DFT results

Formula & Space group & System & Method & Result & experiment \\
\hline
cubic Al3GaN4 & Pm-3m & Zn substituting for Ga, 1 in 4 & LDA & calculated widest gap near the Fermi level 1.806 eV; calculated gap between filled and empty levels 0.000 eV & Al0.75Ga0.25N (alloy, wurtzite, P63mc): band gap = 5.25 eV (film, 300 K, deep-UV photoluminescence) \\
WMoS3Se & Pm & - & HSE06 & calculated band gap 1.31 eV & - \\